Simulation summary

At the DFT (PBEsol) level, NiCu2 (Fm-3m) (in the NiPt2 lattice) shows a maximum local spin moment of 0.000 Bohr magnetons.

According to PBE+U, Eu3Tl4Si6 (P-3m1) has a maximum local spin moment of 6.730 Bohr magnetons.

According to B3LYP, SrMnBi2 (I-4m2) (+2.25% uniaxial strain along [110], other dimensions held) has a maximum local spin moment of 4.165 Bohr magnetons. Experimentally, SrMnBi2 (I4/mmm) has an ordered moment of 3.75 μB (for Mn, at 10 K, by neutron diffraction, on a single crystal).

According to HSE06 hybrid DFT, a sheet of MnPS3 (remark: not the ground state) has a maximum local spin moment of 4.493 Bohr magnetons.

At the DFT (PBEsol) level, SbInNi2O6 (R3) (ε_biax = +1% in the (0001) plane) shows a maximum local spin moment of 1.386 Bohr magnetons, a strain energy of 1.785 meV per atom and a half-trace of the in-plane stress tensor (compression negative) of 2.809 GPa. Experimentally, SbInNi2O6 (R3) has an ordered moment of 1.89 μB (for Ni, at 1.7 K, by neutron diffraction, on a powder).

At the PBE+U level, Rb3PtVO4 (Cmcm) shows a maximum local spin moment of 1.780 Bohr magnetons.

At the PBE+U level, GdIr4As6 (C2/c) shows a maximum local spin moment of 6.890 Bohr magnetons.

According to r2SCAN meta-GGA, MgV2O4 (I4_1/a) has a maximum local spin moment of 1.860 Bohr magnetons. In experiments on MgV2O4 (tetragonally distorted spinel, I-4m2), the ordered moment is 0.47 μB (for V, neutron diffraction).